(NH4)4(CO3)(HCO3)2·H2O (Fmm2): theory against experiment

### Volume
| source | value | notes |
|---|---|---|
| PET-OMat-S+D3(BJ) (machine-learned potential) | 7.97 Å³/atom | calculated |
| r2SCAN+D3(BJ)-ATM | 7.826 Å³/atom | calculated |
| r2SCAN+rVV10 | 7.74 Å³/atom | calculated |
| SevenNet-l3i5+D3(BJ) (machine-learned potential) | 7.922 Å³/atom | calculated |
| rVV10 | 8.041 Å³/atom | calculated |
| r2SCAN+D3(BJ) | 7.793 Å³/atom | calculated |
| HSE06+D3(BJ) | 7.961 Å³/atom | calculated |
| expt. | 8.10 Å³/atom | diffraction |